First-principles data

Fe5Co4 (space group I4/mmm, no. 139)
functional: r²SCAN
spectral bandwidth of optical hyperbolicity: 0.00 eV
chroma in the L*a*b* color space: 2
L*: 77
a*: 1
b*: 2
minimum plasma frequency over polarization directions: 6.73 eV

Hf2CuAl3 (space group R-3m), (11-20) surface
functional: r²SCAN+rVV10
vacuum work function: 4.41 eV

NiMnSc2O6 (space group P21/c)
functional: r²SCAN+U
phonon mean free path at 50% cumulative lattice thermal conductivity at room temperature (BTE, r2SCAN+U): 21.3 nm
four-phonon contribution to the total scattering rate of heat-carrying phonons at room temperature (BTE, r2SCAN+U): 13.0 %
ratio of polycrystalline (50 nm grains) to single-crystal lattice thermal conductivity at room temperature in r2SCAN+U: 67.3 %

TiV3 (space group Fm-3m, no. 225)
functional: r²SCAN
crystallographic density Dx: 5.55 g/cm³
E_hull (compound itself excluded from the hull): 21 meV atom⁻¹
N(EF): 1.14 per eV per atom

PdSe2 (space group C2/c)
functional: r²SCAN
net magnetic moment μ: 0.00 μB per atom

CuSc5S8 (space group F-43m, no. 216)
functional: r²SCAN
remark: without LO-TO splitting
highest optical phonon frequency at Γ: 380 cm⁻¹

Y3ONS2 (space group C2/m, no. 12)
functional: TASK
calculated TASK lowest direct band gap minus fundamental band gap: 0.09 eV

Zn2SnGeP4 (space group I-4), (102) surface
functional: r²SCAN
surface energy σ: 0.89 J m⁻²

Sr3Ga2O6 (space group I4/mmm, no. 139)
functional: AMSET without the carriers' screening of phonons (r²SCAN's bands fitted to HSE06's, with spin-orbit coupling)
μe (AMSET, 900 K): 6 cm2/V·s
AMSET power factor at 900 K and optimal electron doping: 2.0 μW/(cm K²)
AMSET thermopower at n = 10¹⁹ cm⁻³ and T = 900 K: -324 μV/K
maximum figure of merit zT under electron doping at 900 K using an assumed lattice thermal conductivity: 0.15
AMSET-calculated n-type mobility at 900 K along the axis with the second-highest mobility: 8 cm2/V·s
polar optical phonon scattering rate of electrons in the pure crystal at 900 K: 600.7 per ps

SnV2O6 (space group P-31m, no. 162)
functional: r²SCAN
formation energy per atom: -2.33 eV atom⁻¹

Cu2Zn3(AsO4)4 (space group P1, no. 1)
functional: Boltzmann equation in r²SCAN+U
κC/(κP + κC) at room temperature (r2SCAN+U phonon BTE): 29.06 %
lattice thermal conductivity anisotropy κ_max/κ_min at room temperature (r2SCAN+U, BTE): 2.24
r2SCAN+U BTE phonon thermal conductivity κph in the direction of poorest heat conduction at room temperature: 1.00 W/(m·K)
mean phonon Γ/ω at room temperature (r2SCAN+U BTE): 3.98 %
κl,avg (300 K, phonon BTE, r2SCAN+U): 1.58 W/(m·K)

YGaS3 (space group Ama2)
functional: G0W0 with spin-orbit coupling
calculated bandgap energy: 3.46 eV

Fe8Si (space group I4/mmm, no. 139)
functional: r²SCAN
modulus of elasticity in shear: 34 GPa
E-modulus: 95 GPa

Mn3WO6 (space group R-3, no. 148)
functional: r²SCAN+U
magnetization allowing for noncollinear spins: 0.00 T
energy gain of the most stable spin configuration, collinear or otherwise, over ferromagnetic alignment: 14 meV per magnetic atom

Be2SnSiSb4 (space group I-4, no. 82), (102) surface plane
functional: r²SCAN
surface energy σ: 0.75 J m⁻²

KNaGdNbO5 (space group P4/nmm, no. 129)
functional: HSE06
cutoff MFP giving half of the total lattice thermal conductivity at room temperature by the BTE with the HSE06 hybrid functional: 16.7 nm
HSE06-BTE ratio of four-phonon to total scattering for heat-conducting modes at room temperature: 12.5 %
fraction of bulk lattice thermal conductivity retained at a grain size of 50 nm at room temperature (HSE06): 73 %

MoSeS (space group R3m)
functional: TASK
calculated bandgap energy: 1.16 eV
experiment: MoSeS (P3m1): optical gap = 1.68 eV (film, 1 layer, photoluminescence)

Sc5Al3 (space group C2/m, no. 12), (010) surface plane
functional: r²SCAN
surface energy σ: 1.36 J m⁻²

ScAsTe (space group P4/nmm, no. 129)
functional: r²SCAN
modulus of elasticity in shear: 34 GPa
E-modulus: 87 GPa

BiGaSe3 (space group P2_1/m, no. 11)
functional: r²SCAN+rVV10
modulus of elasticity in shear: 8 GPa
E-modulus: 22 GPa

alpha-NaFeO2
functional: r²SCAN, with a whole hole
absorption cross-section at the first O K-edge peak with a full core hole: 0.382 Mb
position of the first O K-edge XANES peak (full core hole): 529.69 eV
first inflection point of the O K-edge with a full core hole: 529.0 eV
energy of the strongest O K-edge peak (full core hole): 538.1 eV

Hf4WN4 (space group I4/m, no. 87)
functional: the bands' velocities (r²SCAN, with PBEsol's spin-orbit correction)
bare plasma frequency from the r2SCAN functional, after any correction for spin-orbit effects: 3.45 eV

HfTa3C2 (space group P-3m1)
functional: r²SCAN, at 300 K with vibrations
mean atomic volume at room temperature (r²SCAN, lattice vibrations included): 14.45 A^3/atom

Ta4InC2 (space group Cmcm, no. 63)
functional: r²SCAN
net magnetic moment μ: 0.00 μB per atom

Li2WS4 (space group P-42m)
functional: a model fitted to full electron-phonon transport (PBEsol, on bands fitted to HSE06's, with spin-orbit coupling)
optimal orientation-averaged n-type S²σ from a model fitted to full e-ph matrix elements: 5.3 μW/(cm K²)

C14 TaCr2
functional: r²SCAN
modulus of elasticity in shear: 90 GPa
E-modulus: 241 GPa

V2WO6 (space group P4_2/mnm, no. 136)
functional: r²SCAN
crystallographic density Dx: 6.69 g/cm³
E_hull (compound itself excluded from the hull): -20 meV atom⁻¹
cohesive energy: 6.36 eV atom⁻¹
experiment: density = 6560 kg/m³

Zn4V2O9 (space group P2_1, no. 4)
functional: r²SCAN+U
optical permittivity ε_opt: 4.26
lowest optic-mode frequency ω_opt,min: 58 cm⁻¹
highest zone-centre vibrational frequency including the LO shift: 987 cm⁻¹
maximum principal refractive index n_max: 2.09
maximum principal-axis Born charge Z* for V: 4.41 e

AgZnGaTe3 (space group Cm, no. 8)
functional: r²SCAN
V/N: 30.0 A^3/atom

HfZrTc2 (space group Fm-3m, no. 225)
functional: derived from Eliashberg theory (on r²SCAN's linear response, with PBEsol's spin-orbit correction)
defect-free depairing current density jdp: 4.25 MA/cm²

TiCrC2 (space group P6_3/mmc, no. 194)
functional: PBEsol
formation energy per atom: -0.51 eV atom⁻¹

Bi6Zn2Ru8O27 (space group C2, no. 5)
functional: r²SCAN
modulus of elasticity in shear: 75 GPa
E-modulus: 190 GPa